{"formula": "Ba₆Se₄S", "sg": "C2/m, monoclinic", "case": "(100) plane strained biaxially by +1%", "xc": "DFT (PBEsol)", "volume [Å³/atom]": 38.0}
{"formula": "PtSn₂Nb₂S₁₀", "sg": "P3̄m1, trigonal", "xc": "rev-vdW-DF2", "volume [Å³/atom]": 20.7}
{"formula": "Co₆Rh", "sg": "C2/m, monoclinic", "xc": "r2SCAN meta-GGA", "volume [Å³/atom]": 11.4}
{"formula": "Ca₃Cd₂As₄", "sg": "C2/m, monoclinic", "xc": "PET-OMat-S (machine-learned potential)", "volume [Å³/atom]": 24.7}
{"formula": "CaCu₂As₂", "sg": "P4/nmm, tetragonal", "xc": "r2SCAN meta-GGA", "volume [Å³/atom]": 17.6}
{"formula": "Pb₂HfZrO₆", "sg": "Fm3̄m, cubic", "xc": "r2SCAN meta-GGA", "volume [Å³/atom]": 14.3}
{"formula": "RuFeNi₄", "sg": "Pmmm, orthorhombic", "xc": "DFT (PBEsol)", "volume [Å³/atom]": 11.0}
{"formula": "ordered Hf₀.₅Ti₀.₅Cr₂", "sg": "Pmma, orthorhombic", "case": "ε_[100] = -4.5%, uniaxial", "xc": "r2SCAN+rVV10", "volume [Å³/atom]": 13.6}
{"formula": "scheelite-type strontium molybdate", "case": "external pressure of 4 GPa", "expt.": "SrMoO4 (I41/a) at ambient pressure: volume 14.55 Å³/atom (diffraction)", "xc": "MACE-MPA-0 (machine-learned potential)", "volume [Å³/atom]": 14.6}
{"formula": "CuAuAgSn₂", "sg": "P3m1, trigonal", "xc": "DFT-LDA", "volume [Å³/atom]": 19.3}
{"formula": "Mg₄Pt₂GaSn", "sg": "P6̄m2, hexagonal", "xc": "mBEEF", "volume [Å³/atom]": 18.4}
{"formula": "WAlO₄", "sg": "Cmmm, orthorhombic", "case": "ε_[010] = +1.5%, uniaxial", "expt.": "unstrained WAlO4 (C2/m): volume 9.78 Å³/atom (diffraction)", "xc": "PET-OMAD-S (machine-learned potential)", "volume [Å³/atom]": 10.0}
{"formula": "C₆H₁₆Al₂Cl₄N₂", "sg": "P1̄, triclinic", "xc": "rev-vdW-DF2", "volume [Å³/atom]": 11.3}
{"formula": "GaNBr", "sg": "C2/m", "xc": "r2SCAN+rVV10", "volume [Å³/atom]": 29.1}
{"formula": "C₃H₃N₇O₃", "sg": "P1̄, triclinic", "expt.": "volume 10.86 Å³/atom (150 K, diffraction)", "xc": "HSE06+D3", "volume [Å³/atom]": 11.0}
{"formula": "MgAu₄In₂", "sg": "I4/mmm, tetragonal", "xc": "PET-MAD-S 1.6 (machine-learned potential)", "volume [Å³/atom]": 20.5}
{"formula": "GaSb", "sg": "Fm-3m", "xc": "OFR2", "volume [Å³/atom]": 23.0}
{"formula": "W₂Se", "sg": "C2/m, monoclinic", "xc": "PET-OMat-S (machine-learned potential)", "volume [Å³/atom]": 18.1}
{"formula": "TaCoIrAl₅", "sg": "Pmm2, orthorhombic", "xc": "r2SCAN+rVV10", "volume [Å³/atom]": 14.2}
{"formula": "TaMnNi₆", "sg": "P4/mmm, tetragonal", "xc": "PET-OMat-S (machine-learned potential)", "volume [Å³/atom]": 11.8}
{"formula": "TiMnRhGe", "sg": "F-43m", "xc": "DFT (PBEsol)", "volume [Å³/atom]": 12.9}
{"formula": "Hf3Ta2WN6", "sg": "P3m1", "case": "+1.5% uniaxial strain along [11-20]", "xc": "DFT (PBEsol)", "volume [Å³/atom]": 10.8}
{"formula": "RhSeSO₈", "sg": "Cm, monoclinic", "case": "external pressure of 4 GPa", "xc": "rev-vdW-DF2", "volume [Å³/atom]": 11.9}
{"formula": "FeIn₂SnO₆", "sg": "R3̄, rhombohedral", "case": "ferromagnetic (101̄1) sheets with alternating magnetization", "xc": "r2SCAN meta-GGA", "volume [Å³/atom]": 12.5}